Computed values

At the HSE06 level, cubic ZrMgF6 shows a formation enthalpy of -3.89 eV per atom. According to LDA, ZrS2 (zirconium sulfide) [R-3m, rhombohedral] (remark: without LO-TO splitting) has a top zone-centre optical mode of 326 cm^-1. Measurements on ZrS2 (1T trigonal (phase I), P-3m1) find a highest zone-centre phonon of 332.7 cm⁻¹ (powder, Raman scattering). At the HSE06 level, Cu3Sn [P63/mmc] (+1% biaxial strain in the (0001) plane) shows a lowest zone-centre optic mode frequency (negative when imaginary) of 83.12 cm^-1. According to LDA, LuWO4 [P2/c] (+1.6% biaxial strain in the (010) plane) has an average DOS within approximately ±0.4 eV of the Fermi level of 0.481 states/eV per atom. According to LDA, YIn3O6 (yttrium indium oxide) [R3, rhombohedral] has an average volume per atom of 13.0 A^3/atom. At the PET-OMat-S (machine-learned potential) level, FeSr2O2F2 [I4/mmm, tetragonal] (-1.2% strain applied along the [110] axis) shows a lowest zone-centre optic mode frequency (negative when imaginary) of 114.3 cm^-1. According to PBEsol, MoN2 (molybdenum nitride) [P-6m2, hexagonal] (under 5 GPa) has an average volume per atom of 9.2 A^3/atom. At the MACE-MPA-0 (machine-learned potential) level, the Cr-W-Ni compound Cr2WNi9 [P-3m1, trigonal] shows a shear sound speed (polycrystalline) of 3.132 km s⁻¹ and a Debye temperature Θ_D from the average sound velocity of 459.6 K. At the PET-OMAD-S (machine-learned potential) level, Ge2SnTeS3 [Cm, monoclinic] shows a bulk modulus B_0 of 35 GPa. At the r²SCAN level, SrLaPt2P2 (strontium lanthanum platinum phosphide) [P-3m1, trigonal] shows a cell length a of 4.172 angstrom, a length of lattice vector c of 8.603 angstrom, a ρ of 8.689 g/cm3 and a mean NN distance of 2.680 angstrom. According to PBEsol, Ga4AgCuAs2Te4 [C222, orthorhombic] has a Voigt–Reuss–Hill shear modulus of 24.76 GPa, a Hill-averaged Young's modulus of 64.85 GPa, a Γ-point frequency of the computational cell's topmost phonon branch of 243.0 cm^-1, a ΔE_mix vs. I-4m2 CuGa2AsTe2 and I-4m2 AgGa2AsTe2 of 4.939 meV per atom, a Poisson's ratio (Hill) of 0.310 and a longitudinal acoustic velocity (polycrystalline average) of 3.925 km s⁻¹. At the r2SCAN+D3(BJ) level, Zr2HfSe3S3 [P1, triclinic] shows a ρ of 5.303 g/cm3, a mean NN distance of 2.586 angstrom, a cell length a of 6.064 angstrom, a lattice parameter b of 6.432 angstrom, a length of lattice vector c of 6.433 angstrom and an average distance from Se to its 3 nearest neighbors of 2.682 angstrom.